In experiments on ScRu (Pm-3m), the volume is 16.43 Å³/atom (diffraction). According to PBEsol, B2 ScRu [Pm-3m, no. 221] has an atomic volume of 15.9 Å³ per atom.

When KZnAs (P63/mmc) is measured, the volume is 26.43 Å³/atom (diffraction). At the LDA level, KZnAs [P63/mmc, no. 194] shows an atomic volume of 24.4 Å³ per atom.

At the PET-MAD-S 1.6 (machine-learned potential) level, AuCu3-type YSn3 [Pm-3m] shows an atomic volume of 25.9 Å³ per atom.

When unstrained Si2N2O (Cmc21) is measured, the volume is 11.81 Å³/atom (diffraction). According to PBEsol, sinoite (Si2N2O) (under uniaxial strain of +2% in the [010] direction) has an atomic volume of 12.2 Å³ per atom.

In experiments on ZnS (F-43m), the volume is 19.84 Å³/atom (diffraction). According to PBE, zinc-blende ZnS [F-43m] has an atomic volume of 20.1 Å³ per atom.

At the r2SCAN level, TiTaW2 [P4mm] shows an atomic volume of 16.5 Å³ per atom.

Measurements on unstrained Ag (Fm-3m) find a volume of 17.06 Å³/atom (diffraction). According to PBE+D3(BJ), 3C-Ag (-2% biaxial strain parallel to (001)) has an atomic volume of 16.7 Å³ per atom.

At the PBEsol level, In4P3As [P-43m, no. 215] shows an atomic volume of 26.1 Å³ per atom.

In experiments on unstrained Nb3Sb (Pm-3n), the volume is 18.19 Å³/atom (diffraction). At the PBE level, Nb3Sb [Pm-3n, no. 223] (under uniaxial strain of -2.4% in the [001] direction) shows an atomic volume of 18.5 Å³ per atom.

At the PET-MAD-S 1.6 (machine-learned potential) level, BeTe [F-43m, no. 216] (+2.4% biaxial strain parallel to (110)) shows an atomic volume of 23.5 Å³ per atom.

At the PET-OMAD-S (machine-learned potential) level, YRh3Ga [Pm-3m, no. 221] shows an atomic volume of 18.3 Å³ per atom.

Experimentally, unstrained Ti (P63/mmc) has a volume of 17.64 Å³/atom (diffraction). At the PBEsol level, Ti [P6/mmm, no. 191] (under uniaxial strain of -1% in the [1-100] direction) shows an atomic volume of 16.4 Å³ per atom.